We ran HSE06+D3 on monoclinic Pt2TiS2Se4 [Cm, monoclinic] (+1.5% [100]/[010] shear strain) and found that its computed minimum vertical band gap is 1.188 eV, its energy relative to the unstrained structure is 0.665 meV per atom and its shear stress σs is 0.685 GPa.
We ran HSE06 hybrid DFT on tetragonal PbGaKS4 [I-4, tetragonal] and found that its computed minimum vertical band gap is 2.749 eV and its hole eff. mass (directional harmonic avg.) is 1.366 m0.
When monoclinic Mg3Pb3S2Se4 [Cm, monoclinic] is calculated with r²SCANh, the computed minimum vertical band gap is 1.974 eV.
We ran evGW0@r²SCAN on tetragonal ordered In0.2Al0.8P0.2Sb0.8 [I-4, tetragonal] (under 1 GPa) and found that its computed minimum vertical band gap is 2.100 eV.
When h-BN [P6_3/mmc, hexagonal] is calculated with optB88-vdW, the computed minimum vertical band gap is 3.342 eV. In experiments on BN (hexagonal (h-BN), P63/mmc), the smallest direct gap is 6.45 eV (film, doped, 300 K, photocurrent excitation spectroscopy).
We ran DD-r²SCANH on tetragonal Y2SrCl8 [P4/mmm, tetragonal] and found that its computed minimum vertical band gap is 6.010 eV.
We ran HISS on Zn3GeS4 [Pmm2] and found that its computed minimum vertical band gap is 2.658 eV and its hole eff. mass (directional harmonic avg.) is 0.745 m0.
When rhombohedral Sb2STe2 [R-3m, rhombohedral] is calculated with vdW-DF2, the computed minimum vertical band gap is 0.224 eV.
When monoclinic C18H12N2O2 [C2, monoclinic] (under 6 GPa) is calculated with rev-vdW-DF2, the computed minimum vertical band gap is 2.596 eV.
We ran HSE06 hybrid DFT on monoclinic InNF [C2/m, monoclinic] and found that its computed minimum vertical band gap is 3.303 eV.
We ran DFT (PBEsol) on tetragonal Ti3SnPb2O9 [P4/mmm, tetragonal] (under 6 GPa) and found that its computed minimum vertical band gap is 1.205 eV.
When orthorhombic SbTaO4 [Cmc2_1, orthorhombic] is calculated with B3LYP, the computed minimum vertical band gap is 4.450 eV. Measurements on SbTaO4 (Pna21) find a band gap of 3.7 eV (powder, diffuse reflectance).